| compound | space group | case | experiment | method | remark | net magnetization [μB per atom] |
|---|---|---|---|---|---|---|
| Ni2Nd2GeSi | #187 | - | - | PBEsol+U | - | 1.07 |
| NbWTiO9 (niobium tungsten titanium oxide) | #156 | at the lattice parameters of NbWIrO9 | - | optB86b-vdW | - | 0.00 |
| K2NiF4-type VSr2O4 | - | +2.4% biaxial (100) strain at constant perpendicular cell length | - | r2SCAN+D3(BJ)-ATM | - | 0.14 |
| RhCu intermetallic | #221 | - | - | rVV10 | - | 0.52 |
| VPd3 | Pm-3m | +1.6% biaxial strain in the (111) plane | - | r2SCAN+rVV10 | not the ground state | 0.34 |
| Gd3ScC (gadolinium scandium carbide) | #221 | - | - | sX-LDA | - | 5.23 |
| MnIn4 | Im-3m | - | - | DFT-HSE06 | - | 0.00 |
| FeO2 | P42nm | +1.6% uniaxial strain along [100] | - | DFT-PBEsol | - | 0.00 |
| Nb2CrCN2 | #71 | - | - | DFT (LDA) | - | 0.00 |
| 1T-VTe2 | #164 | - | - | TM | - | 0.40 |
| Heusler Co2MnSi | - | ε_biax = +4.5% in the (110) plane | unstrained Co2MnSi (Heusler L2_1, Fm-3m): saturation moment per atom 1.25 μB (low temperature magnetometry) | DFT-PBEsol | - | 1.25 |
| BaNi4O8 (barium nickel oxide) | #166 | - | - | DFT-HSE06 | - | 0.15 |
| FeCu4S4 (iron copper sulfide) | #121 | at 4.5 GPa | - | DFT-HSE06 | - | 0.44 |
| Mn3Sn2Al | Cmmm | - | - | DFT-r2SCAN | not the ground state; doubtful: two programs disagree under PBEsol | 1.81 |
| RbFeF6 (rubidium iron fluoride) | #166 | - | - | r2SCAN+rVV10 | - | 0.38 |
| CeSH | P63/mmc | on the lattice of CeSeH | - | MGGAC | - | 0.33 |